compound; space group; case; measured; method; remark; result
Co2Ru2NbTi; Imm2, orthorhombic; -; -; HSE12s; -; average volume per atom 13.6 A^3/atom
CH8N4O4Te; P-1, triclinic; -; -; r2SCAN+D3(BJ); -; E_f -0.48 eV/atom
Ag2GeSiTe4; Fmm2, orthorhombic; under uniaxial strain of +1% in the [001] direction; -; PBEsol; -; average volume per atom 29.7 A^3/atom
InLi2Ce; P4/mmm, tetragonal; +1.5% shear, axes [001] and [100]; -; MS0; doubtful: the cell isn't fully relaxed; "electronic DOS in a window of about ±0.2 eV centered on the Fermi energy 1.140 states/eV per atom; avg. Fermi velocity vF 2.602 10⁵ m/s; E_strained − E_unstrained 2.327 meV per atom; shearing stress (τ) 0.389 GPa"
ordered Hf0.5Zr0.5Fe2; P-3m1, trigonal; -; -; r2SCAN; -; net magnetization 1.23 μB per atom
CdHgSTe; P3m1; +1.5% biaxial strain in the (11-20) plane, other dimensions held; -; PBEsol; without LO-TO splitting; ω_max(Γ) 229 cm^-1
Ge6H14O5; C2; at 3 GPa; -; rVV10; -; directionally averaged hole effective mass (harmonic mean) 1.576 m₀
CsKCu2C4; P4/mmm; +1% biaxial strain in the (001) plane; -; HSEsol; -; theoretical lowest direct band-gap energy E_dir 3.076 eV
Y4IrTe3; Cmmm; -; -; r2SCAN; -; average volume per atom 28.7 A^3/atom
YZn2SrTe4; P2/m, monoclinic; -; -; r2SCAN; -; mean bond length between the Zn site and its 6 nearest neighbours 3.018 Å
Nb2PtSi2; Immm; -; -; PBEsol; -; "crystallographic density Dx 9.627 g cm⁻³; mean nearest-neighbour (NN) spacing 2.471 Å; cell length a 3.763 Å; cell length b 5.208 Å; c 7.692 Å; mean bond length between the Nb site and its 15 nearest neighbours 2.967 Å"
SnGeSi8; Imm2; -; -; GFN1-xTB (tight binding); -; "G_VRH 37.96 GPa; aggregate Young's modulus Y (VRH) 98.47 GPa; Hill-averaged Poisson ratio 0.297; theoretical Vickers hardness (Hv, empirical model) 5.733 GPa; longitudinal acoustic velocity (polycrystalline average) 6.621 km/s"
Pb2Au2ScY; P3m1, trigonal; -; -; r2SCAN+rVV10; doubtful: the average over energy may be far from the value at the Fermi level itself, and can even change the other way; electronic DOS in a window of about ±0.2 eV centered on the Fermi energy 0.236 states/eV per atom
Co2SrBaO6; P4/mmm, tetragonal; initial space group P4/mmm; -; PBEsol; -; E_f -1.73 eV/atom
SnSiNi6Ge4; P6/mmm, hexagonal; -; -; PBEsol; -; "crystallographic density Dx 7.761 g cm⁻³; mean nearest-neighbour (NN) spacing 2.433 Å; cell length a 5.015 Å; c 7.755 Å; mean bond length between the Ni site and its 10 nearest neighbours 2.472 Å"
CuCoRuTi; Pmmm, orthorhombic; -; -; MACE-MPA-0 (machine-learned potential); doubtful: it relaxed to a cell whose proportions differ from the given one's by over 8%; bulk modulus B 201 GPa
Ti2ZrBaO7; C2, monoclinic; -; -; HSE06; -; E_f -3.33 eV/atom
MoBr4; C2/m; -0.8% uniaxial strain along [001]; -; LDA; -; largest atomic spin magnetic moment 0.000 μB
In8CuPdNi2; P422, tetragonal; -; -; PBEsol; -; "speed of sound (shear waves, polycrystal) 1.667 km/s; ΘD (elastic) 210.8 K"
Ni2ZrSi; P6_3/mmc, hexagonal; -; -; r2SCAN; -; E_f -0.77 eV/atom
Pd4Mo; R-3m, rhombohedral; -; -; EAM (force field); -; "G_VRH 35.51 GPa; aggregate Young's modulus Y (VRH) 98.86 GPa; elastic constant C11 214.2 GPa; elastic constant C12 124.2 GPa; elastic constant C13 112.6 GPa; elastic constant C33 244.3 GPa"
Sc5P4S; I4/mmm, tetragonal; -; -; HISS; -; electronic DOS in a window of about ±0.2 eV centered on the Fermi energy 0.147 states/eV per atom
AlLu4Mg3; P4/mmm, tetragonal; +2.4% biaxial strain parallel to (001); -; r2SCAN+D3(BJ)+SOC; -; average volume per atom 24.4 A^3/atom
Ga4Ru5Mn; P4/mmm, tetragonal; -; -; PBEsol; -; "speed of sound (shear waves, polycrystal) 3.232 km/s; ΘD (elastic) 454.4 K"
C12H8AgN5O3; C2, monoclinic; pressurized to 4 GPa; -; rVV10; -; directionally averaged hole effective mass (harmonic mean) 3.634 m₀
LiH4PCO3; P2_1/c, monoclinic; under uniaxial strain of +2.4% in the [010] direction; unstrained LiH4PCO3 (P21/c): volume 9.95 Å³/atom (85 K, diffraction); SevenNet-0+D3(BJ) (machine-learned potential); -; average volume per atom 9.7 A^3/atom
HfSTe; P-6m2; on the lattice of ReSTe; -; r2SCAN+rVV10; -; "mean nearest-neighbour (NN) spacing 2.683 Å; mean bond length between the Hf site and its 6 nearest neighbours 2.683 Å"
SnReMo2S8; Pm, monoclinic; -; -; r2SCAN+D3(BJ); -; "crystallographic density Dx 5.467 g cm⁻³; mean nearest-neighbour (NN) spacing 2.419 Å; cell length a 6.591 Å; cell length b 12.08 Å; c 6.625 Å; β (conventional cell) 119.8 °"
Al2Cu3RhHf2; P3m1, trigonal; -; -; MS-PBEl; -; theoretical bandgap 0.00 eV
ZrTiSe3Te; Cm; at 1.5 GPa; -; TM; -; theoretical bandgap 0.00 eV
CS14; R-3m; at 0.5 GPa; CS14 (R-3m) at ambient pressure: volume 25.30 Å³/atom (diffraction); rVV10; -; average volume per atom 24.6 A^3/atom
ZnLiNaTe2; P3m1, trigonal; -; -; PBEsol; -; "directionally averaged hole effective mass (harmonic mean) 0.360 m₀; G_VRH 14.44 GPa; aggregate Young's modulus Y (VRH) 36.89 GPa; elastic constant C11 56.83 GPa; elastic constant C12 21.96 GPa"